Simulation summary

At the GGA-PBEsol level, YbCl2 (Pbca) shows a cell volume per atom of 23.9 A^3/atom. Experiment gives YbCl2 (Pbca) a volume of 25.61 Å³/atom (diffraction).